Be4SeS3 in #107
functional: r²SCAN+D3(BJ)
atomic volume: 16.5 Å3/atom

InPt2Te3 in P-3m1
functional: LDA
atomic volume: 23.3 Å3/atom

BaCaPdCd in #160
functional: MACE-MPA-0 (machine-learned potential)
E_f: -0.41 eV per atom

Li2BaSe2 in #139
functional: r²SCAN
remark: doubtful
electron band mass: 0.50 m_0

HfPdNiGa in F-43m
functional: r²SCAN+rVV10
mean density of states in a window of roughly ±0.2 eV centred on EF: 0.595 states/eV per atom
average band velocity magnitude at EF: 4.169 10⁵ m/s

K3TlIn2I6 in Cm
functional: GGA-PBEsol
static εr: 10.9

LaAuS2 in R-3m
functional: r²SCAN
directionally averaged hole effective mass (harmonic mean): 0.668 m_0

Zr6AlC in #148
functional: mBEEF
mean density of states in a window of roughly ±0.2 eV centred on EF: 0.967 states/eV per atom

ScTiCo4Al2 in #123
functional: MACE-MPA-0 (machine-learned potential)
lowest zone-center optical phonon frequency (negative if imaginary): 179.8 cm^-1

MgZn3Si4As8 in #1
functional: r²SCAN+rVV10
E_f: -0.29 eV per atom

NbO in #221, +1% uniaxial deformation along [111]
functional: r²SCAN
electrical resistivity at 300 K: 18.9 μΩ-cm
expt.: unstrained NbO (Pm-3m): resistivity 21 μΩ cm (295 K)

HfSSe in #156, +1% isotropic strain within the (0001) plane
functional: r²SCAN+D3(BJ)
atomic volume: 24.1 Å3/atom